Computed values

compound  symmetry  case  functional  remark  calculated min. direct gap [eV]  experimental value
Pb3S2Se  P2/m  -  DFT (r2SCAN)  -  0.453  -
Na2BiSbO6  R3  +2% biaxial strain in the (0001) plane, other dimensions held  HSE06@PBE  -  2.691  -
Rb2GeS3  C2/m  +0.5% biaxial strain in the (100) plane  PBE0@PBE  -  4.113  -
Hf2ZrS6  P-3m1  -2.25% biaxial strain in the (0001) plane  HSE06@PBE  -  2.495  -
rock-salt BaTe  Fm-3m  +2.4% uniaxial strain along [001]  DFT-PBEsol  -  1.943  -
Sn2SeTe  R-3m  on the lattice of Pb2SeTe  B3LYP  -  0.881  -
BaZnF4  Cmc21  +1% uniaxial strain along [100], other dimensions held  DFT-PBEsol  -  4.641  -
Sc2GeSiO7  Cm  -  HSEsol  -  6.557  -
ordered Mg0.25Cd0.75O  P3m1  -  DFT-PBE  -  0.146  -
AgCl  F-43m  -  GW (G0W0 from LDA)  -  2.693  AgCl (Fm-3m): smallest direct gap = 5.1 eV (roughly, at an unstated temperature, from the absorption edge)
Zn3SSeTe  P3m1  -3% biaxial strain in the (11-20) plane  vdW-DF-cx  -  0.531  -
Ga2O3  R-3  +1.2% uniaxial strain along [0001]  PBE0@PBE  -  5.323  unstrained Ga2O3 (β, C2/m): smallest direct gap = 4.9 eV (ARPES)
ordered AlSb0.25As0.75  P-43m  -  HSE06@PBE  -  1.340  -
wurtzite CdO  -  +2% biaxial strain in the (0001) plane, other dimensions held  PBE0  -  1.781  unstrained CdO (Fm-3m): smallest direct gap = 2.28 eV
ε-FeSi  P213  -0.8% uniaxial strain along [111]  GW (G0W0 from PBEsol)  doubtful: the gap is so narrow that the bands may be crossed or inverted  0.139  unstrained FeSi (cubic FeSi (B20), P213): smallest direct gap = 0.07 eV (single crystal, 7 K, spectroscopic ellipsometry)
HfO2  Pca21  -  GW (G0W0 from PBE)  -  6.297  HfO2 (phase not stated): smallest direct gap = 5.9 eV
ordered Ca3AsCl1.5Br1.5  Pmmm  -  hybrid DFT (HSE06)  -  2.513  -
InS  -  two-dimensional crystal, +1.6% uniaxial strain in its plane, at right angles to a shortest lattice vector  hybrid DFT (HSE06)  -  2.552  -
ordered BaTi0.5Zr0.5O3  P4/mmm  on the lattice of Pb2TiZrO6  r2SCANh  -  3.646  -
ordered InP0.75As0.25  Cm  +1% biaxial strain in the (010) plane, other dimensions held  HSE06@PBE  -  0.853  -
Ga2AsSb  P-4m2  at 2 GPa  hybrid DFT (HSE06)  -  0.842  GaAs0.5Sb0.5 (alloy, F-43m) at ambient pressure: band gap = 0.81 eV
AlBP2  P-4m2  -  hybrid DFT (HSE06)  -  1.444  -
Pb3TeO6  Cmcm  -  rVV10  -  0.875  -
Mg3N2O8  P21/c  -2% uniaxial strain along [001]  PBE0@PBE  -  8.046  -
Ge2Si  C2/m  -  GW (G0W0 from PBEsol)  -  1.471  -
Ba2LaTaO6  C2/m  -1% biaxial strain in the (001) plane  DFT-PBE  -  3.836  -
nantokite (CuCl)  -  -  DFT (LDA)  -  0.632  band gap = 3.4 eV (0 K)
tausonite (SrTiO3)  -  +2.4% uniaxial strain along [111], other dimensions held  GW (G0W0 from LDA)  -  3.688  unstrained SrTiO3 (Pm-3m): smallest direct gap = 3.85 eV (spectroscopic ellipsometry at room temperature)
InScN2  P-4m2  -1% biaxial strain in the (001) plane  DFT (r2SCAN)  -  2.309  -
AlNbO4  Pnc2  -1.5% biaxial strain in the (100) plane  HSE03  -  4.624  -
MgZnO2  R-3m  -  rSCAN  -  3.678  MgZnO2 (alloy, P63mc): band gap = 4.5 eV (film)
ordered Al0.25In0.75N  Pm-3m  -  DFT-PBEsol  -  1.208  -